{"formula": "ZnMo2O7(100)", "sg": "Pa-3", "xc": "r2SCAN", "ionization potential [eV]": 8.66}
{"formula": "magnesium chloride", "sg": "Pnnm", "xc": "r2SCAN", "mean atomic volume [A^3/atom]": 21.7, "lab value": "MgCl2 (P-3m1): volume = 22.68 Å³/atom (diffraction)"}
{"formula": "Ni2TiSi2O8", "sg": "P21", "case": "element: Li", "xc": "the filling of voids (a learned potential's choice of filling)", "inserted Li per f.u.": 1}
{"formula": "La2WN4", "sg": "Aea2", "xc": "r2SCAN", "ρ_calc [g/cm³]": 8.40, "energy relative to competing phases [meV per atom]": 51, "cohesive energy per atom [eV atom⁻¹]": 6.36}
{"formula": "Tl4Ru4O13", "sg": "F-43m", "xc": "r2SCAN", "mean atomic volume [A^3/atom]": 12.8}
{"formula": "Mg8Mo16O55Te(001)", "sg": "P1", "xc": "r2SCAN", "surface energy [J/m²]": 0.21}
{"formula": "SrPdO3", "sg": "Pbca", "xc": "r2SCAN+rVV10, with faces that a learned potential relaxed and DFT didn't", "nanoparticle formation energy ΔEf at a size of 5 nm, using slab models relaxed only with a machine-learned interatomic potential [eV atom⁻¹]": -1.575}
{"formula": "MgAs2", "sg": "I4122", "xc": "r2SCAN+rVV10", "heat of formation [eV atom⁻¹]": -0.41}